Simulation summary

Formula; Space group; Theory; Volume [Å³/atom]; measured
Ag1 Mn1 Pd6; P4/mmm, #123; r2SCAN meta-GGA; 15.2; -
Ti2Mo3Si4; P21/c; r2SCAN meta-GGA; 14.7; -
F8 Hg2 Mg1 Pb1; P2/m, #10; r2SCAN meta-GGA; 14.5; -
TiS2; R-3m; r²SCAN+rVV10; 19.9; TiS2 (C2/m): volume 39.12 Å³/atom (diffraction)
Ba1 Pd1 Zn6; P4/mmm, #123; r2SCAN meta-GGA; 19.9; -
Al2 As1 Bi1; I-42d, #122; r²SCAN+rVV10; 26.8; -
Ba4Sn9Bi3; P63/mmc; r2SCAN meta-GGA; 33.0; -
Sr2MnNbO6; C2/c; r²SCAN+U; 12.6; -